First-principles data

orthorhombic GaAl2P3 [Immm]
functional: PET-OMAD-S (machine-learned potential)
lowest optical phonon at the zone centre (negative if imaginary): 93.64 cm⁻¹

CoP [I41md]
functional: r²SCAN
lowest optical phonon at the zone centre (negative if imaginary): 111.1 cm⁻¹

rhombohedral LaAuSi2 [R-3m]
functional: PET-OMAD-S (machine-learned potential)
remark: doubtful: it relaxed to a cell whose proportions differ from the given one's by over 8%
lowest optical phonon at the zone centre (negative if imaginary): 84.43 cm⁻¹

orthorhombic RbAg2Cl3 [Immm]
functional: GGA-PBEsol
lowest optical phonon at the zone centre (negative if imaginary): 25.14 cm⁻¹
mean electronic relative permittivity: 3.789
long-wavelength refractive index (mean over directions): 1.946

tetragonal MoIr [P4/mmm]
functional: r²SCAN
lowest optical phonon at the zone centre (negative if imaginary): 136.7 cm⁻¹

α-germanium nitride, +1.2% (11-20) biaxial strain
functional: r²SCAN
lowest optical phonon at the zone centre (negative if imaginary): 119.5 cm⁻¹
mean electronic relative permittivity: 4.846
long-wavelength refractive index (mean over directions): 2.201
experiment: unstrained Ge3N4 (Fd-3m): refractive index 2.4 (Brillouin scattering combined with laser ultrasonics)

AgCuIn [I4mm], -4.5% biaxial strain in the (100) plane
functional: GGA-PBEsol
lowest optical phonon at the zone centre (negative if imaginary): 107.2 cm⁻¹

cubic Ca6ZrSe8 [Fm-3m], pressurized to 4 GPa
functional: GGA-PBEsol
lowest optical phonon at the zone centre (negative if imaginary): 73.34 cm⁻¹
mean electronic relative permittivity: 6.617
long-wavelength refractive index (mean over directions): 2.572
birefringence (extraordinary less ordinary index): 0.000